Within PBEsol, strontium calcium indium oxide (SrCa₂In₄O₉) (No. 155) is found to have a volume of 14.0 Å³ per atom.

rock-salt HgS was studied in r²SCAN+rVV10, where its volume equals 20.8 Å³ per atom. In experiments on HgS (F-43m), the volume is 25.05 Å³/atom (diffraction).

Within MACE-MPA-0 (machine-learned potential), CoPTe (Pca21) is found to have a volume of 17.0 Å³ per atom.

yttrium bismuth selenide (Y₆BiSe₅) (No. 12) was studied in r2SCAN, where its volume equals 25.2 Å³ per atom.

ordered TiRu₂Sn₀.₂₅Ge₀.₇₅ (No. 221) was studied in PBEsol, where its volume equals 14.0 Å³ per atom.

Within PBEsol, Ag (Fm-3m) is found to have a volume of 16.6 Å³ per atom. As measured, it has a volume of 16.87 Å³/atom (diffraction).

Within EAM (force field), intermetallic W₃CoNiAl₃ (No. 190) is found to have a volume of 15.9 Å³ per atom.

intermetallic La₂Y₂Zn₃Ga (No. 160) was studied in PBEsol, where its volume equals 23.7 Å³ per atom.

MgZrNi2 (Amm2) was studied in PBEsol, where its volume equals 15.5 Å³ per atom.

CoPdP (P4/nmm) was studied in PBEsol, where its volume equals 12.3 Å³ per atom.

Within TM, ordered RbAu₃Sn₀.₅Si₀.₅ (No. 160) is found to have a volume of 24.7 Å³ per atom.

Within r2SCAN, V2W5 (C2/m) is found to have a volume of 15.1 Å³ per atom.